DFT results

WC gives an ultrathin sheet of ordered Bi₂S₀.₅Se₂.₅ a calculated band-gap energy of 0.86 eV.
PBEsol predicts that Ba₂O₆PbZr in P4/mmm (remark: doubtful) has a harmonic mean of the directional hole effective masses of 1.174 m_0.
r2SCAN+D3(BJ) predicts that O₃Sn₂Zn in Cmm2 has a lattice parameter a of 5.386 Å, a unit cell dimension b of 16.16 Å, a length of lattice vector c of 4.672 Å, a volumetric mass density of 5.729 g/cm^3, a mean distance to the closest neighbouring atom of 2.067 Å and a shortest Sn nearest-neighbour distance of 2.200 Å.
PW91 gives SrYCoO4 in I4mm a density of electronic states g(E) within roughly 0.4 eV on either side of the Fermi level of 0.273 states/eV per atom.
LDA gives Sb (antimony) in Pm-3m (at a pressure of 1.5 GPa) a mean atomic volume of 27.5 A^3/atom. Experimentally, Sb (Pm-3m) at ambient pressure has a volume of 31.55 Å³/atom (diffraction).
PBE+SOC predicts that zincblende cadmium sulfide in F-43m has a calculated lowest direct band-gap energy E_dir of 1.129 eV. As measured, it has a band gap of 2.42 eV (sphalerite, 298 K).
PBE predicts that Mg₂N₄SiSn in I-4 (biaxially strained by -1.5% in the (100) plane) has a length of lattice vector c of 8.756 Å, a volumetric mass density of 4.250 g/cm^3, a mean distance to the closest neighbouring atom of 1.888 Å, a shortest Si nearest-neighbour distance of 1.768 Å, a d_max from Si to its first coordination shell of 1.769 Å and a strain perpendicular to the (100) plane of 1.456 %.
r2SCAN predicts that NiGe2 in Cmce has a lattice parameter a of 10.83 Å, a unit cell dimension b of 5.736 Å, a length of lattice vector c of 5.724 Å, a volumetric mass density of 7.617 g/cm^3, a mean distance to the closest neighbouring atom of 2.483 Å and a shortest Ge nearest-neighbour distance of 2.479 Å. When it is measured, a = 10.83, b = 5.763, c = 5.762 Å (on the paper's own axes).